Calculated properties

PdAc2O4 in I4/mmm | DFT-r2SCAN | V/N: 16.2 Å³/atom
BaWS$_4$ in I$\bar{4}$, tetragonal | r²SCAN+rVV10 | V/N: 25.7 Å³/atom
LaAgO$_2$ in R$\bar{3}$m, rhombohedral | DFT-r2SCAN | V/N: 19.4 Å³/atom
SrBi$_2$O$_6$ in P$\bar{3}$1m, trigonal | DFT-r2SCAN | V/N: 16.0 Å³/atom [experiment: volume = 15.77 Å³/atom (diffraction)]
K6Na4Ba2O7 in P-3m1 | DFT-r2SCAN | V/N: 19.1 Å³/atom
K3VO4 in P213 | DFT-r2SCAN | V/N: 17.7 Å³/atom [experiment: K3VO4 (I-42m): volume = 17.82 Å³/atom (diffraction)]
Re47Pt in P-62m | DFT-r2SCAN | V/N: 14.7 Å³/atom
ThUPt$_4$ in P4/nmm, tetragonal | DFT-r2SCAN | V/N: 20.4 Å³/atom